[PBEsol] AlB2-type HfB2 [P6/mmm]: N(E) within ~0.4 eV of EF = 0.088 states/eV per atom, isotropic shear modulus μ (Hill approximation) = 253.5 GPa, VRH-averaged elastic modulus E = 577.1 GPa, c11 = 622.7 GPa, c12 = 69.38 GPa, c13 = 136.2 GPa; vs experiment: shear modulus = 223 GPa (ceramic), Young's modulus = 500 GPa (298 K)
[LAK] CsCl-type BeRh: N(E) within ~0.4 eV of EF = 0.566 states/eV per atom
[PBEsol] TaMo3 [Fm-3m]: N(E) within ~0.4 eV of EF = 0.498 states/eV per atom, isotropic shear modulus μ (Hill approximation) = 115.5 GPa, VRH-averaged elastic modulus E = 302.6 GPa, highest Γ-point phonon frequency of the simulation cell = 237.7 cm^-1, mixing energy relative to Mo and Ta in the Im-3m structure = -116.0 meV atom⁻¹, isotropic Poisson ratio (VRH) = 0.310
[PBE] ZrNbC2 [P4/mmm, No. 123], superlattice with 1/1 periodicity: N(E) within ~0.4 eV of EF = 0.308 states/eV per atom
[r2SCAN] B2 VRu [Pm-3m, No. 221] (remark: doubtful): N(E) within ~0.4 eV of EF = 1.358 states/eV per atom
[PBEsol] magnesium plumbide (Mg2Pb) [Fm-3m, No. 225]: N(E) within ~0.4 eV of EF = 0.130 states/eV per atom, isotropic shear modulus μ (Hill approximation) = 23.99 GPa, VRH-averaged elastic modulus E = 59.72 GPa, c11 = 66.37 GPa, c12 = 25.31 GPa, c44 = 26.61 GPa; vs experiment: shear modulus = 28.4 GPa (Voigt average from measured stiffnesses), Young's modulus = 68.2 GPa, C11 = 71.7 GPa, C12 = 22.1 GPa, C44 = 30.9 GPa
[LDA] LuTiRu2 [Fm-3m]: N(E) within ~0.4 eV of EF = 0.549 states/eV per atom, isotropic shear modulus μ (Hill approximation) = 78.37 GPa, VRH-averaged elastic modulus E = 207.5 GPa, highest Γ-point phonon frequency of the simulation cell = 216.4 cm^-1, enthalpy of mixing ΔH_mix from the Pm-3m end members LuRu and TiRu = 58.27 meV atom⁻¹, isotropic Poisson ratio (VRH) = 0.324
[PBEsol] HfCo2Si2 [I4/mmm, No. 139]: N(E) within ~0.4 eV of EF = 0.554 states/eV per atom, isotropic shear modulus μ (Hill approximation) = 114.7 GPa, VRH-averaged elastic modulus E = 290.3 GPa, c11 = 327.7 GPa, c12 = 140.8 GPa, c13 = 142.2 GPa
[r2SCAN] SrPd2As2 [Fmmm, No. 69]: N(E) within ~0.4 eV of EF = 0.399 states/eV per atom
[r2SCAN+rVV10] CaCd [R-3m, No. 166]: N(E) within ~0.4 eV of EF = 0.595 states/eV per atom
[LDA] Mg3PbSe4 [Pm-3m, No. 221]: N(E) within ~0.4 eV of EF = 0.058 states/eV per atom, isotropic shear modulus μ (Hill approximation) = 37.98 GPa, VRH-averaged elastic modulus E = 95.14 GPa, highest Γ-point phonon frequency of the simulation cell = 171.8 cm^-1, enthalpy of mixing ΔH_mix from the Fm-3m end members PbSe and MgSe = 110.5 meV atom⁻¹, isotropic Poisson ratio (VRH) = 0.253
[PBE] AlB2-type titanium diboride [P6/mmm, No. 191]: N(E) within ~0.4 eV of EF = 0.124 states/eV per atom
[WC] Si2GeC [P-4m2, No. 115]: N(E) within ~0.4 eV of EF = 0.158 states/eV per atom
[r2SCAN] Ti4C3N [Pm-3m, No. 221]: N(E) within ~0.4 eV of EF = 0.210 states/eV per atom
[WC] ZrV [Pm-3m, No. 221]: N(E) within ~0.4 eV of EF = 1.566 states/eV per atom, spin polarisation of the electronic states near the Fermi level = -8.79 %, highest spin magnetic moment among all atomic sites = 1.335 μ_B
[PBEsol] In [Fm-3m]: N(E) within ~0.4 eV of EF = 0.474 states/eV per atom, highest Γ-point phonon frequency of the simulation cell = 112.1 cm^-1
[PBEsol] Li2AlZn [F-43m, No. 216], superlattice with 1/1 periodicity: N(E) within ~0.4 eV of EF = 0.235 states/eV per atom, isotropic shear modulus μ (Hill approximation) = 40.48 GPa, VRH-averaged elastic modulus E = 95.44 GPa, highest Γ-point phonon frequency of the simulation cell = 409.6 cm^-1, ħω_p (directional average) = 7.142 eV, product of resistivity and electron mean free path, averaged over directions = 10.54 10⁻¹⁶ Ω m²
[PBE] IrRh3 [Pm-3m, No. 221]: N(E) within ~0.4 eV of EF = 1.322 states/eV per atom, mixing energy relative to Ir and Rh in the Fm-3m structure = 1.089 meV atom⁻¹
[AM05] Sc3PtAu2 [P-3m1]: N(E) within ~0.4 eV of EF = 0.729 states/eV per atom, enthalpy of mixing ΔH_mix from the Pm-3m end members ScAu and ScPt = 2.887 meV atom⁻¹
[LDA] Rh2AlZn [P4/mmm]: N(E) within ~0.4 eV of EF = 0.319 states/eV per atom, enthalpy of mixing ΔH_mix from the Pm-3m end members RhZn and RhAl = -49.75 meV atom⁻¹
[WC] B2 ruthenium aluminide: N(E) within ~0.4 eV of EF = 0.739 states/eV per atom
[PBEsol] In2SbN [P-4m2]: N(E) within ~0.4 eV of EF = 0.445 states/eV per atom, highest Γ-point phonon frequency of the simulation cell = 439.7 cm^-1
[PBE] Y3CuAu2 [P-3m1, No. 164]: N(E) within ~0.4 eV of EF = 0.701 states/eV per atom, enthalpy of mixing ΔH_mix from the Pm-3m end members YCu and YAu = 0.362 meV atom⁻¹
[PBEsol] Ru2AlSi [P4/mmm, No. 123], superlattice with 2/2 periodicity (remark: doubtful): N(E) within ~0.4 eV of EF = 0.425 states/eV per atom
[LDA] ordered Zr0.25Ti0.75N [Pm-3m, No. 221]: N(E) within ~0.4 eV of EF = 0.412 states/eV per atom, enthalpy of mixing ΔH_mix from the Fm-3m end members TiN and ZrN = 77.65 meV atom⁻¹
[LDA] B1 indium nitride (remark: doubtful): N(E) within ~0.4 eV of EF = 0.043 states/eV per atom
[LDA] L12 Pt3Sn: N(E) within ~0.4 eV of EF = 0.339 states/eV per atom
[PBEsol] ScTi3Ru4 [Im-3m]: N(E) within ~0.4 eV of EF = 0.332 states/eV per atom, isotropic shear modulus μ (Hill approximation) = 105.3 GPa, VRH-averaged elastic modulus E = 271.5 GPa, highest Γ-point phonon frequency of the simulation cell = 319.0 cm^-1, isotropic Poisson ratio (VRH) = 0.289, longitudinal wave velocity of the polycrystalline aggregate = 6.473 km s⁻¹
[PBE] CrMo [Pm-3m, No. 221]: N(E) within ~0.4 eV of EF = 0.721 states/eV per atom, mixing energy relative to Cr and Mo in the Im-3m structure = 52.29 meV atom⁻¹
[LDA] B2 MgAg [Pm-3m]: N(E) within ~0.4 eV of EF = 0.274 states/eV per atom, isotropic shear modulus μ (Hill approximation) = 33.78 GPa, VRH-averaged elastic modulus E = 89.14 GPa, c11 = 100.8 GPa, c12 = 73.08 GPa, c44 = 60.46 GPa; vs experiment: C11 = 84 GPa (B2, single crystal, 298 K), C12 = 57.65 GPa (beta', single crystal, 200 K), C44 = 47.55 GPa (single crystal, 300 K, ultrasonic pulse-echo)
[LDA (VWN)] Y3AgIr2 [P-3m1]: N(E) within ~0.4 eV of EF = 0.464 states/eV per atom
[r2SCAN] ordered Ba0.875Sr0.125 [Fm-3m, No. 225]: N(E) within ~0.4 eV of EF = 1.624 states/eV per atom, mixing energy relative to Sr and Ba in the Fm-3m structure = 2.549 meV atom⁻¹